Experiment gives K3SbTe3 (P213) a volume of 40.09 Å³/atom (diffraction). We ran r2SCAN+rVV10 on K3SbTe3 [P213] and found that its mean atomic volume is 39.1 Å^3/atom.
We ran r²SCAN on the Co-Ir compound CoIr [Pmma] and found that its K_0 is 274 GPa.
We ran r²SCAN on the V-Al compound V2Al [Fmmm] and found that its K_0 is 120 GPa.
We ran r2SCAN+U on LiCuF4 (lithium copper fluoride) [I4/mcm] and found that its total magnetic moment per atom is 0.00 μ_B/atom.
When the (21-30) surface of Sc2GeN [P63/mmc] is calculated with r²SCAN, the surface energy per unit area is 1.52 J m⁻².
When KTiTaO5 (potassium titanium tantalum oxide) [Pnma] is calculated with HSEsol, the mean atomic volume is 13.8 Å^3/atom.
When the (001) surface of lithium ditungstate (Li2W2O7) [P-1] is calculated with the study of adsorption in HSE06+D4 (starting from r2SCAN's structures), the OH adsorption energy (HSE06+D4) is 2.45 eV.
We ran a search for surface states (r2SCAN) on CdGaSbTe [R3m] and found that its calculated intrusion of empty surface bands into the bulk gap is 0.00 eV, its calculated intrusion of filled surface bands into the bulk gap is 0.00 eV and its calculated part of the energy gap E_g taken up by surface states is 0.00 eV.
When Cd2Al2O5 [R3m] is calculated with r²SCAN, the formation energy is -2.16 eV atom⁻¹.
We ran a calculation of effective masses (r2SCAN on HSE06's structure, without spin-orbit coupling) on Zn3Al2Se6 (zinc aluminum selenide) [C2] and found that its separation ΔE between the top valence band and the next lower band at the hole band edge is 0.05 eV.
We ran r²SCAN on K2Ca2Si2O7 [P63/mcm] and found that its total magnetic moment per atom is 0.00 μ_B/atom.
When hafnium dodecaboride (HfB12) [Fm-3m] is calculated with r2SCAN+rVV10, the rigidity modulus is 215 GPa and the E is 499 GPa.
We ran r2SCAN+rVV10 on Mg2Sn2SbP3 [C2] and found that its K_0 is 57 GPa.
We ran the study of doping limits (r2SCAN, against HSE06's band edges) on 15R-zinc sulphide and found that its E_C − E_F at the n-type doping limit is 0.197 eV and its p-type dopability limit above the valence band edge is -0.37 eV.
We ran r2SCANh on Ca8Ti15SiO40 [Cm] and found that its calculated energy band gap is 4.05 eV.
We ran r²SCAN on Tb2Pt12Si7 (terbium platinum silicide) [P-3] and found that its rigidity modulus is 61 GPa and its E is 166 GPa.
In the lab, Ba2Nb2TeO10 (Pbca) shows a volume of 14.90 Å³/atom (diffraction). When Ba2Nb2TeO10 [Pbca] is calculated with r2SCAN+rVV10, the mean atomic volume is 14.8 Å^3/atom.
In experiments on Fe2TiO5 (C2/c), the density is 4.81 g/cm³ (monoclinic, V3O5 type, single crystal, directly measured density, not X-ray). We ran r²SCAN on Fe2TiO5 [C2/c] and found that its D_calc is 4.80 g/cc, its decomposition energy ΔE_d (compound minus competing phases) is 35 meV atom⁻¹ and its cohesive energy is 5.79 eV atom⁻¹.
When SrAcRh [Pmmn] is calculated with r²SCAN, the D_calc is 6.28 g/cc, the decomposition energy ΔE_d (compound minus competing phases) is 20 meV atom⁻¹, the cohesive energy is 4.06 eV atom⁻¹ and the Fermi-level density of states is 0.47 per eV per atom.
In the lab, Zn2SiO4 (willemite, R-3) shows a band gap of 5.4 eV. When zinc silicate phase III is calculated with DD-r2SCANH with spin-orbit coupling, the calculated energy band gap is 6.59 eV.
When the (101) surface of InGa31O48 [P1] is calculated with r²SCAN, the surface energy per unit area is 1.33 J m⁻².
When Ag2InGaS4 [I-4] is calculated with r²SCAN, the total magnetic moment per atom is 0.00 μ_B/atom.
When Gd3GaO (gadolinium gallium oxide) [Pm-3m] is calculated with r2SCAN+rVV10, the formation energy is -1.52 eV atom⁻¹.
We ran GGA-PBEsol on the (221) surface of L12 YPd3 [Pm-3m] and found that its work function Φ is 4.02 eV.
In experiments on Ba3(PO4)2 (R-3m), the formation enthalpy is -998 kcal/mol (298 K). We ran r²SCAN on mazorite (barium orthophosphate) (no spin) and found that its formation energy is -3.15 eV atom⁻¹.
As measured, ScTe (P63/mmc) has a volume of 24.71 Å³/atom (293 K, diffraction). We ran r2SCAN+rVV10 on scandium monotelluride (ScTe) [P63/mmc] and found that its mean atomic volume is 25.1 Å^3/atom.
We ran r²SCAN on the Co-Al compound Co8Al [I4/mmm] and found that its mean atomic volume is 11.1 Å^3/atom.
When Zr5Pb2C3 [R-3m] is calculated with r²SCAN, the rigidity modulus is 90 GPa and the E is 221 GPa.
When Zr8Ge7SiO32 [I-4] is calculated with HSE, the formation energy is -2.73 eV atom⁻¹.
When Na4(AsO4)(OH) [Pnma] is calculated with HSE, the calculated energy band gap is 5.53 eV.
We ran the study of adsorption in HSE06 (starting from r2SCAN's structures) on the (010) surface of Rh3B (rhodium boride) [Cmcm] and found that its hydrogen adsorption energy calculated with the HSE06 hybrid functional is -0.617 eV.
When Al2AsP [P-4m2] is calculated with DD-r2SCANH with spin-orbit coupling, the difference between the lowest direct and fundamental band gaps (E_dir − E_g) in DD-r2SCANH is 0.23 eV.